DFT results

(11-20)-oriented Al2CTe surface (R3m, #160), 3.6 Å thick film
functional: GGA-PBEsol
surface energy γ: 0.6 J m⁻²

TiO2(B) (C2/m), (001) surface, 6.3 Å film
functional: MACE-MPA-0+D3(BJ) (machine-learned potential)
surface energy γ: 0.6 J m⁻²
experiment: TiO2 (rutile, P42/mnm): mean surface energy 2.2 J/m² (surface enthalpy)

SnGeS2Se2 (Pm, #6), ultrathin sheet, 1-layer
functional: r²SCAN+rVV10
remark: doubtful: it includes the strain energy of another functional's geometry
formation energy per atom: -0.3 eV/atom

(110)-oriented BYNO surface (Fm-3m, #225), 9.0 Å thick film
functional: r²SCAN
calculated E_gap: 2.7 eV
experiment: bulk Ba2YNbO6 (Fm-3m): band gap 3.8 eV (powder, diffuse reflectance)

RhPt (P4/mmm, #123)
functional: GGA-PBEsol
DOS within ~0.2 eV of EF: 1.744 states/eV per atom

KNa4CuSb2 (R-3m, #166), Ge_Sb, sublattice concentration 1/8
functional: GGA-PBEsol
unit cell dimension a: 5.313 Å
c-axis length: 27.10 Å
average distance from the dopant atom to the nearest neighboring atom: 2.283 Å
lattice volume change on a per-atom basis: -1.065 %

(010)-oriented IrAgTe4 surface (P2_1/c, #14), 6.6 Å thick film
functional: GGA-PBEsol
calculated E_gap: 0.2 eV

CsLiCrO4 (F-43m)
functional: PBE0
calculated E_gap: 5.0 eV

(100)-oriented scandium(III) oxide surface (C2/m, #12), 22.5 Å thick film
functional: HSE06
electron affinity: 2.0 eV

(100)-oriented SrCdSi3 surface (I4mm, #107), 4.6 Å thick film
functional: GGA-PBEsol
E_vac − EF: 3.8 eV

K2TaSbO6 (Fm-3m, #225), F_O, sublattice concentration 1/24
functional: r²SCAN+D3(BJ)
calculated largest Eg near the Fermi energy: 2.003 eV
calculated HOMO-LUMO gap: 0.000 eV

SrCaGe (Pnma, #62)
functional: vdW-DF-C09
formation energy per atom: -0.8 eV/atom

hieratite (potassium silicofluoride), (110) face, 5.7 Å thick film
functional: HSE06@PBE
calculated minimum direct band gap: 8.901 eV
experiment: bulk K2SiF6 (Fm-3m): optical gap 9.6 eV (powder, 7.3 K, exciton peak in synchrotron VUV luminescence excitation spectrum)

lanthanum yttrium oxide (P3m1, #156), N_O (site 7 of 9), N doping level: 3.7%
functional: GGA-PBEsol
remark: doubtful
cell spin magnetic moment: 1 Bohr magnetons
maximum local spin moment: 0.499 Bohr magnetons

GaAlNP (P3m1, #156), C_N, sublattice concentration 1/9
functional: GGA-PBE
calculated HOMO-LUMO gap: 0.000 eV

Nb2RhGa (Pmmm), (110) surface, 4.6 Å film
functional: WC
remark: doubtful: it includes the strain energy of another functional's geometry
surface energy γ: 1.9 J m⁻²

(010)-oriented silicon dioxide surface (Pna2_1, #33), 17.8 Å thick film
functional: GGA-PBE
electron affinity: 4.3 eV
experiment: SiO2 (amorphous): electron affinity 0.9 eV (300 K, approximate)

Sn3Ge2Si (P3m1), As substituting for Si, 1 in 4
functional: GGA-PBE
substitutional energy: -0.1 eV

cadmium telluride, slab cut parallel to the (110) plane, approx. thickness 9 Å, Se instead of the outermost Te
functional: PBEsol+D3(BJ)
calculated minimum direct band gap: 1.043 eV

Cu2Sb-type MnAlGe (P4/nmm), (100) surface, 7.7 Å film
functional: GGA-PBEsol
E_vac − EF: 4.6 eV

δ′-NbN (P63/mmc), (10-10) surface, 7.7 Å film
functional: MACE-MPA-0 (machine-learned potential)
surface energy γ: 1.7 J m⁻²

MgAg (R-3m, #166)
functional: r²SCAN
DOS within ~0.4 eV of EF: 0.276 states/eV per atom

2H-tungsten telluride (P6_3/mmc, #194), ultrathin sheet, 3 monolayers
functional: HSE06@PBE
electron affinity: 3.4 eV

Hf2ZrSe3Te3 (Cm), sheet, 2 layers
functional: PBE+D3(BJ)
DOS within ~0.2 eV of EF: 0.186 states/eV per atom